DFT results

Task: estimate the PET-OMat-S (machine-learned potential) result for spinel Zr₃N₄.
Answer: formation energy -1.6 eV atom⁻¹

Task: estimate the HSE06 result for Ni₂C [I4/mcm] (remark: doubtful; without LO-TO splitting).
Answer: top zone-centre optical mode 397 cm^-1

Task: estimate the PBEsol result for AuCs₄Br₂Cl [P2/m].
Answer: ε∞ (isotropic average) 2.904 and mean long-wavelength refractive index 1.704

Q: What does HSE06 give for Zn₂Be₂STe₃ [P-4m2]?
A: The calculated direct gap Eg,dir is 2.212 eV.

Task: estimate the optB88-vdW+SOC result for Fe₃VZr₂ [R-3m] (external pressure of 16 GPa).
Answer: electronic DOS in a window of about ±0.2 eV centered on the Fermi energy 1.100 states/eV per atom, maximum local spin moment 0.940 μB and largest magnitude of the atomic orbital moment μL 0.043 μB

Q: What does PBEsol give for Zn₂BeHgS₂Se₂ [P2]?
A: The cell volume per atom is 21 Å3/atom.

Task: estimate the HSE06 result for TiMo2VSi4 [Pmm2].
Answer: electronic DOS in a window of about ±0.2 eV centered on the Fermi energy 0.396 states/eV per atom

Q: What does HISS give for RuTa₅ [Cmmm]?
A: The electronic DOS in a window of about ±0.2 eV centered on the Fermi energy is 0.712 states/eV per atom.

Q: What does PET-MAD-S 1.6 (machine-learned potential) give for Al6P3As2Sb [P3m1]?
A: The cell volume per atom is 23 Å3/atom.

Task: estimate the r²SCAN result for MgSiAsP [I212121] (remark: without LO-TO splitting).
Answer: top zone-centre optical mode 464 cm^-1

Task: estimate the MACE-MPA-0 (machine-learned potential) result for PtCaGe [P6₃/mmc].
Answer: cell volume per atom 21 Å3/atom
Experimentally, PtCaGe (Pnma) has a volume of 19.59 Å³/atom (diffraction).

Q: What does r2SCAN0 give for TaKF₆ [Fm-3m]?
A: The calculated direct gap Eg,dir is 9.902 eV.